Within rev-vdW-DF2, Ca4S3 (Pm-3m) is found to have a ΔE_f of -1.91 eV atom⁻¹.
CuMg2InSe4 (I-42m) was studied in r2SCANh, where its static relative permittivity equals 8.2.
Within HSE06 hybrid DFT, Ag2GaAlS4 (I-4) is found to have a maximum phonon frequency ω_max at Γ (HSE06, no NAC) of 434 cm-1, an absolute Raman efficiency of the dominant line in the 150 to 450 cm⁻¹ window at the HSE06 level of 689.8 10⁻⁹ per cm and steradian, a HSE06 differential Raman cross section per unit volume summed over all non-LO lines between 150 and 450 cm⁻¹ of 1127.1 10⁻⁹ per cm and steradian, a Raman area ratio A_peak/A_total (strongest peak within 150–450 cm⁻¹ over full spectrum, HSE06) of 52 % and a Raman shift of the strongest line from 150 to 450 cm⁻¹ calculated with HSE06 of 289 cm-1.
MgNiF6 (Fm-3m) was studied in r2SCAN meta-GGA, where its cell volume per atom equals 13.1 Å^3/atom.
SrSnGeO5 (P-1) was studied in r2SCAN+rVV10, where its compression modulus equals 105 GPa.
Zr4GeSb3 (Pm-3m) was studied in r2SCAN meta-GGA, where its compression modulus equals 101 GPa.
Within r2SCAN meta-GGA, Lu2O2S (P-3m1) is found to have a static relative permittivity of 13.7.
Within r2SCAN meta-GGA, inverse spinel Zn2SnO4 (Imma) is found to have a ΔE_f of -1.72 eV atom⁻¹.
Within r2SCAN+rVV10, Ba4SnS5 (I4) is found to have a volumetric mass density of 4.39 g/cm3, an energy above the lowest-energy combination of other phases of 41 meV atom⁻¹ and a cohesive energy per atom of 4.82 eV atom⁻¹.
Within r2SCAN meta-GGA, CsCl-type MgTl is found to have a cell volume per atom of 23.9 Å^3/atom. Experiment gives MgTl (Pm-3m) a volume of 23.88 Å³/atom (diffraction).
The (010) surface of Hf3GaN (Cmcm) was studied in r2SCAN meta-GGA, where its γ_surf equals 2.23 J/m2.
ScSbTe3 (Pnma) was studied in HSE06 hybrid DFT, where its theoretical band gap E_g equals 1.16 eV.
Within HSE06 hybrid DFT, Y3ScO6 (Ia-3) (temperature: 300) is found to have a maximum directional lattice thermal conductivity κ_lat at T = 300 K (BTE with HSE06 force constants) of 8.35 W/(m·K), a mean lattice contribution to the thermal conductivity at 300 K with all elements monoisotopic (Boltzmann equation, HSE06) of 8.36 W/(m·K), a τ_4ph⁻¹/τ_tot⁻¹ for heat-carrying phonons at T = 300 K (HSE06, Boltzmann equation) of 1.9 %, a thermal-conductivity-weighted median phonon mean free path at 300 K from HSE06 BTE calculations of 67.6 nm, a BTE-calculated a-axis lattice thermal conductivity κ_L at T = 300 K at the HSE06 level of 8.35 W/(m·K) and a b-axis lattice thermal conductivity at 300 K (HSE06, phonon BTE) of 8.35 W/(m·K).
ZnInAsS (R3m) was studied in HSE06+D3, where its theoretical band gap E_g equals 0.96 eV.
Within AMSET (on r2SCAN's bands), BaSe3 (P-421m) is found to have an electron mobility in the photodiode of 20.8 cm² V⁻¹ s⁻¹ and a μ_p in the photodiode of 3.6 cm² V⁻¹ s⁻¹.
Within r2SCAN meta-GGA, Pb3GeO5 (P2_1) is found to have a phononic thermal conductivity κ_ph parallel to the crystallographic a axis at 300 K from the BTE at the r2SCAN level of 0.82 W/(m·K), a r2SCAN lattice thermal conductivity κ_L in the b direction at 300 K from the phonon Boltzmann equation of 0.81 W/(m·K), a lattice thermal conductivity along the c axis at 300 K (BTE, r2SCAN) of 0.99 W/(m·K), a mean free path above which phonons carry half of the heat at 300 K (Boltzmann transport, r²SCAN) of 11.3 nm, an isotopically pure average lattice thermal conductivity at 300 K (r2SCAN, BTE) of 0.88 W/(m·K) and a proportion of heat-carrying phonon scattering due to four-phonon interactions in an r2SCAN BTE calculation at 300 K of 19.0 %.